Calculated properties

HfZr3SSe7 [P3m1], neutral Se interstitial, 36-atom cell, from the pure elements | r2SCAN+rVV10 (remark: doubtful: it includes the strain energy of another functional's geometry) | formation energy 1.82 eV
alpha-GeSe, free-standing 2D crystal, 2-layer slab | rVV10 | E_vac − E_VBM 4.80 eV [observed: GeSe (orthorhombic (GeS-type, Pnma)): ionisation energy = 5.47 eV (photoemission)]
TiSiC2 [R3m], P substituting for C (next to 1 Si and 3 Ti), 1 in 14 | r²SCAN | lattice constant a 3.205 Å | length of lattice vector c 16.38 Å | mean dopant–neighbour distance over the 4 closest atoms 2.290 Å | ΔV/V (per-atom volumes) 3.576 %
hcp Pd, (0001) face, 11.4 Å thin film | r²SCAN | computed energy gap 0.00 eV [observed: bulk Pd (Fm-3m): band gap = 0 eV (a metal, no gap)]
trigonal ordered Ga₀.₅Al₀.₅P [P3m1], (112̄0) face, 3.8 Å thin film | PBEsol | γ_surf 0.73 J/m^2
rhombohedral InGaAsBi [R3m], (112̄0) face, 13.2 Å thin film | r2SCAN+D4 | electron affinity χ 4.07 eV
L12 Ir₃Ta, point defect Vac_Ir (q = 0), 32-atom host supercell | r²SCAN | density of states within about 0.4 eV of the Fermi energy 0.443 states/eV per atom
EuS [Fm-3m], (001) surface, 11.4 Å film | PBEsol | γ_surf 0.59 J/m^2
tetragonal In₃P₂As [I4̄m2], (100) face, 4.3 Å thin film | MACE-MPA-0 (machine-learned potential) | γ_surf 0.45 J/m^2
ZnHgSeTe [R3m] | HSE06 | computed energy gap 0.22 eV
trigonal CuScTe₂ [P3m1], (112̄0) face, 6.4 Å thin film | r²SCAN | electron affinity χ 4.31 eV
monoclinic ordered W₀.₅Mo₀.₅Se₀.₅Te₁.₅ [Pm], free-standing 2D crystal, 3-layer slab | PBE0@PBE (remark: doubtful) | electron affinity χ 3.69 eV
cubic ordered Zn₀.₂₅Cd₀.₇₅S [P4̄3m], point defect Cdᵢ (q = 0), 32-atom cell, chemical potentials of the pure elements | LDA (remark: doubtful: it includes the strain energy of another functional's geometry) | formation energy 1.94 eV
PbTe [Fm-3m], (110) surface, 13.5 Å film | RPBE (remark: doubtful: it includes the strain energy of another functional's geometry) | γ_surf 0.18 J/m^2
ThCr2Si2-type Co₂SrP₂ [I4/mmm] | PBEsol | density of states within about 0.2 eV of the Fermi energy 0.717 states/eV per atom | DOS spin polarization near E_F 30.38 % | maximum spin magnetic moment on a single atom 0.336 Bohr magnetons
monoclinic ZrO2 [P21/c], (010) surface, 13.1 Å film | MACE-MPA-0 (machine-learned potential) | γ_surf 2.11 J/m^2 [observed: ZrO2 (monoclinic, P21/c): mean surface energy = 1.9 J/m² (surface enthalpy, derived from experimental data)]
rhombohedral Bi₂MnSe₂Te₂ [R3m], free-standing 2D crystal, thickness 1 layer | LDA (remark: doubtful) | electron affinity χ 4.10 eV
hexagonal ordered Sr₃Al₀.₅Ga₀.₅N₃ [P6̄] | PW91 | computed largest energy gap near the Fermi level 0.575 eV | computed gap between the highest occupied and lowest unoccupied levels 0.575 eV
rhombohedral AgBiSeTe [R3m], point defect Vac_Te (q = 0), 28-atom cell, chemical potentials of the pure elements | LDA | formation energy 1.47 eV
cubic ordered CdTe₀.₂₅Se₀.₇₅ [P4̄3m], point defect Te_Cd (q = 0), 32-atom cell, chemical potentials of the pure elements | vdW-DF2 (remark: doubtful: it includes the strain energy of another functional's geometry) | formation energy 3.06 eV
In3Sn [Fm-3m] | PBEsol (remark: doubtful: the cell and its end members may not have kept one structure) | ΔE_mix vs. Im3̄m In and Im3̄m Sn -18.30 meV atom⁻¹
CSi4 [C2/m], (010) surface, 7.0 Å film | PBEsol | computed energy gap 0.00 eV [observed: Si0.8C0.2 (alloy, amorphous): band gap = 2.0 eV (film, plasma-deposited from SiH4 and C2H4)]
Mg5HgSTe2Se3 [Cm] | PBEsol | cell volume per atom 28.1 Å³ per atom
monoclinic In₂SbBi [P2₁/m], (010) face, 7.2 Å thin film | PBE | computed energy gap 0.00 eV